Simulation summary

- Pb3SnSSe3 (Amm2), neutral V_Sn center, 32-atom supercell, elemental reference states: LAK (remark: doubtful: it includes the strain energy of another functional's geometry) defect formation energy 0.84 eV
- Ca2PtAu (010) surface (P2_1/m), film thickness 8.8 Å: DFT (PBEsol) E_surf 0.93 J/m²
- V2MoAu (100) surface (P4/nmm), film thickness 9.2 Å: hybrid DFT (HSE06) electronic DOS in a window of about ±0.2 eV centered on the Fermi energy 0.562 states/eV per atom
- BaSrZnAl (R3m), K substituting for Sr, 1 in 7: DFT (r2SCAN) substitution energy 0.82 eV
- La2Pd3AgP4 (C222), Cu_Pd center (4-fold site), 1/9 substitution: r²SCAN+SOC (remark: doubtful: it includes the strain energy of another functional's geometry) substitution energy 0.76 eV
- CsCaMnCl6 (100) surface (C2), film thickness 10.4 Å: PET-OMat-S (machine-learned potential) E_surf 0.11 J/m²
- Hf2Zr2S7Se (Cm), two-dimensional crystal, N = 2 layers: r²SCAN+D3(BJ) mean nearest-neighbor separation 2.550 Å, height difference Δz between the highest and lowest atoms 9.019 Å, average layer-to-layer distance 5.936 Å
- CrRh2 (001) surface (I4/mmm), film thickness 11.0 Å: MS-PBEl calculated bandgap 0.00 eV
- HfPtPd2 (Cmcm), neutral Pt_Hf center, 32-atom supercell, elemental reference states: DFT (r2SCAN) defect formation energy 3.63 eV
- TiFeCoGa (F-43m): DFT (r2SCAN) lattice parameter a 5.758 Å
- CoTeMoO6 (P21212): r²SCAN-L (remark: not the ground state) largest atomic spin magnetic moment 2.646 μ_B [experiment: ordered moment = 3.444 μB (single crystal, for Co, 5 K, single-crystal neutron diffraction)]
- CsKPH (P3m1): DFT (r2SCAN) volume 31.7 Å³ per atom